First-principles data

compound, symmetry, theory, cell volume per atom [A^3/atom], observed
Pd5YCaSi2, #123, DFT-r2SCAN, 17.1, -
C14 Al2Ca, #194, DFT-r2SCAN, 21.3, Al2Ca (Fd-3m): volume = 21.49 Å³/atom (diffraction)
CaRb2CsCl5, #71, r²SCAN+rVV10, 34.2, -
AuPt3, #166, DFT-r2SCAN, 15.8, -
NiMg2K3F9, #164, r²SCAN+U, 12.7, -
ZnMg4Ca5, #123, DFT-r2SCAN, 29.8, -
C8H18N2NiS2, #7, r²SCAN+rVV10, 8.7, -
Pr2MgIrO6, P21/c, DFT-r2SCAN, 12.3, -
NbRb2I5Cl, #107, r²SCAN+rVV10, 39.0, -
Bi3Mg2La, #26, r²SCAN+rVV10, 30.1, -
PrOs4B4, P42/n, DFT-r2SCAN, 12.8, -
MnSrSi2O6, #15, r²SCAN+U, 12.1, -